Simulation summary

MoP [P-6m2] (+2% biaxial strain in the (11-20) plane) was studied in DFT (r2SCAN), where its volume equals 14.8 Å³ per atom. In the lab, unstrained MoP (P-6m2) shows a volume of 14.35 Å³/atom (diffraction).

Within MVS, stannite Cu2HgGeS4 [I-42m] (+1% uniaxial strain along [100]) is found to have a calculated smallest direct gap of 0.873 eV. As measured, unstrained Cu2HgGeS4 (high-temperature orthorhombic, Pmn21) has a band gap of 1.6 eV.

Al7P2As3N2 [R3m, #160] was studied in DFT (r2SCAN), where its formation energy equals -0.62 eV per atom.

Within PET-OMat-S (machine-learned potential), Zr5Al2Ge3 [R-3m, #166] is found to have a shear modulus (Hill average) of 29.04 GPa, a Young's modulus (Hill average) of 78.72 GPa, an elastic constant C11 of 103.4 GPa, an elastic constant C12 of 77.89 GPa, an elastic constant C13 of 80.81 GPa and an elastic constant C33 of 143.8 GPa.

Cu5HF4 [R-3m] was studied in DFT-PBEsol, where its formation energy equals -0.66 eV per atom.

Within DFT (r2SCAN), In6GaAs2Sb5 [R3m, #160] is found to have a volume of 32.5 Å³ per atom.

Within SCAN+rVV10, C16H10HgN4S4 [C2] (remark: doubtful: it includes the strain energy of another functional's geometry) is found to have a formation energy of 0.02 eV per atom.

Within HISS, Mg3MnO4 [Cmmm] (on the lattice of Mg3CuO4) is found to have a largest spin moment on one atom of 4.348 μB.